How well do first-principles methods describe α-CrPO4?

### Volume
| source | value | notes |
|---|---|---|
| r2SCAN+U | 11.86 Å³/atom | calculated |
| r²SCAN | 11.82 Å³/atom | calculated |
| r2SCAN+U+rVV10 | 11.75 Å³/atom | calculated |
| measured | 11.74 Å³/atom | diffraction |